Task: estimate the r2SCAN+rVV10 result for Na2InPuI6 (R3, #146).
Answer: mean atomic volume 41 A^3/atom

Task: estimate the r2SCAN+rVV10 result for La4P2TeS (P2/m, #10).
Answer: mean atomic volume 29 A^3/atom

Q: What does r2SCAN+rVV10 give for CH6N2O3 (Pbcn, #60)?
A: The mean atomic volume is 8 A^3/atom.
When it is measured, the volume is 8.70 Å³/atom (diffraction).

Task: estimate the DFT-r2SCAN result for Ti6Co2Rh (Immm, #71).
Answer: mean atomic volume 15 A^3/atom

Task: estimate the DFT-r2SCAN result for Hf2Mn3Ga (R-3m, #166).
Answer: mean atomic volume 16 A^3/atom

Q: What does DFT-r2SCAN give for Y2RuSn (P4/mmm, #123)?
A: The mean atomic volume is 23 A^3/atom.

Task: estimate the DFT-r2SCAN result for SrMnTa2N4 (Cmcm, #63).
Answer: mean atomic volume 12 A^3/atom

Task: estimate the DFT-r2SCAN result for Ti4FeCo (P4/mmm, #123).
Answer: mean atomic volume 14 A^3/atom

Task: estimate the DFT-r2SCAN result for Ba3Pd3Al (Cmcm).
Answer: mean atomic volume 28 A^3/atom

Task: estimate the DFT-r2SCAN result for Hf6PdGa2 (P-62m).
Answer: mean atomic volume 20 A^3/atom

Task: estimate the r2SCAN+rVV10 result for Ca2LaInN (P4/mmm, #123).
Answer: mean atomic volume 25 A^3/atom

Task: estimate the DFT-r2SCAN result for Sr2CuRuO6 (I4/m, #87).
Answer: mean atomic volume 12 A^3/atom

Task: estimate the r2SCAN+rVV10 result for SO2 (Aea2).
Answer: mean atomic volume 17 A^3/atom
When it is measured, the volume is 18.45 Å³/atom (143 K, diffraction).

Task: estimate the DFT-r2SCAN result for KLi4Ag3Cl12 (Im-3, #204).
Answer: mean atomic volume 21 A^3/atom

Task: estimate the r2SCAN+rVV10 result for C4H6HgN8S2 (P21/c, #14).
Answer: mean atomic volume 12 A^3/atom
Experimentally, it has a volume of 12.20 Å³/atom (293 K, diffraction).

Q: What does DFT-r2SCAN give for Ti4Ta2Zn3C3 (C2/c, #15)?
A: The mean atomic volume is 14 A^3/atom.